We ran PBE on NaLiI6O16 [P-4] and found that its lattice constant a is 8.091 Å and its lattice constant c is 6.029 Å. We ran PBEsol on Li3NbS2Te2 [Cmm2] and found that its lattice constant a is 8.216 Å, its lattice constant b is 8.498 Å and its lattice constant c is 5.895 Å. When B substituting for C (next to 1 Si) in ZrSiC2 [R3m] (under +3.6% of biaxial strain in the (0001) plane (on the ordered crystal's own axes), 1 in 14) is calculated with PBEsol, the lattice constant a is 3.402 Å, the lattice constant c is 16.66 Å, the mean distance from the doped site to its nearest neighbour is 1.974 Å and the change in volume per atom is 0.837 %. When tetragonal ordered Sc0.5In0.5N [P4/mmm] is calculated with PET-OMAD-S (machine-learned potential), the volume is 11.9 Å³/atom. When a neutral O interstitial in tetragonal WSi2 [I4/mmm] (under +1% of biaxial strain in the (001) plane, 27-atom cell) is calculated with PBE, the largest shift of a host atom is 0.272 Å. We ran r2SCAN on a neutral N interstitial in HfWN2 [P-6m2] (36-atom cell, from the pure elements) and found that its formation energy is 2.92 eV. When S-site I (I_S) in monoclinic ordered PdSe1.5S0.5 [P21] (1 out of 4) is calculated with SCAN, the density of states within about 0.4 eV of the Fermi level is 0.301 states/eV per atom. When lonsdaleite-type Sn(0001) surface (7.6 Å slab, dangling bonds saturated with H) is calculated with PBE, the ionization energy is 4.59 eV. When orthorhombic Cs2PbSnI6 [Pmc21] is calculated with revPBE (remark: doubtful: it includes the strain energy of another functional's geometry), the formation energy is -0.95 eV/atom. When TiVC2 [P4/mmm] is calculated with PBEsol, the lattice constant a is 2.973 Å, the lattice constant c is 4.195 Å, the density is 5.500 g/cm³, the mean distance to the nearest neighbour is 2.097 Å and the shortest distance between two atoms is 2.097 Å. When trigonal ordered HgS0.5Se0.5(11-20) surface [P3m1] (film thickness 8.5 Å) is calculated with PBE (remark: doubtful: it includes the strain energy of another functional's geometry), the surface energy is 0.10 J/m2. We ran PBEsol on hexagonal WRu3(0001) surface [P63/mmc] (film thickness 8.6 Å) and found that its mean distance to the nearest neighbour is 2.554 Å, its distance between the film's outermost nuclei is 6.388 Å and its shortest distance between two atoms is 2.535 Å. When orthorhombic Ni2GaAs(100) surface [Pmn21] (film thickness 6.9 Å) is calculated with PBE, the theoretical band gap is 0.00 eV. When the (001) surface of rock-salt NaF [Fm-3m] (4.7 Å film) is calculated with rSCAN, the ionization energy is 7.26 eV. When tetragonal CoAgCu2(110) surface [P4/mmm] (film thickness 7.6 Å) is calculated with PBE, the surface energy is 1.24 J/m2. We ran LDA on rhombohedral Ba2PCl(11-20) surface [R-3m] (film thickness 11.4 Å) and found that its ionization energy is 3.20 eV. We ran r2SCAN+D3(BJ)-ATM on the (10-10) surface of Pt2Al3 [P-3m1] (7.3 Å film) and found that its surface energy is 2.24 J/m2. We ran PBE on the (001) surface of WGe [P213] (5.0 Å film) and found that its density of states within about 0.2 eV of the Fermi level is 0.553 states/eV per atom. When tetragonal ScCu2PS2 [I4/mmm] is calculated with PBEsol, the density of states within about 0.2 eV of the Fermi level is 0.741 states/eV per atom. When cubic NaPtInPb(110) surface [F-43m] (film thickness 4.9 Å) is calculated with PBE, the theoretical band gap is 0.00 eV. We ran PBE on the (010) surface of Ru2PAs [Pmc21] (6.5 Å film) and found that its work function is 4.19 eV. When orthorhombic Ti2TaAl3(110) surface [Pmmm] (film thickness 6.9 Å) is calculated with MACE-MPA-0 (machine-learned potential), the surface energy is 1.67 J/m2. We ran revPBE on C-site S (S_C) (next to 3 Ti and 3 V) in rhombohedral Ti3VC2N2 [R3m] (doped with 12.5% sulfur) and found that its density of states within about 0.4 eV of the Fermi level is 0.367 states/eV per atom. We ran HSE06@PBE on SnS2 [I-42d] and found that its theoretical band gap is 2.78 eV. Measurements on SnS2 (P-3m1) find a band gap of 2.28 eV (single crystal, XPS and inverse photoemission).